Task: estimate the PET-OMAD-S (machine-learned potential) result for cubic silicon nitride (ε_biax = +1.6% in the (110) plane).
Answer: atomic volume 8.5 Å3/atom
In experiments on unstrained Si3N4 (P63/m), the volume is 10.40 Å³/atom (295 K, diffraction).

Task: estimate the MACE-MPA-0 (machine-learned potential) result for La8O8STe3 in P4/mmm.
Answer: atomic volume 21.6 Å3/atom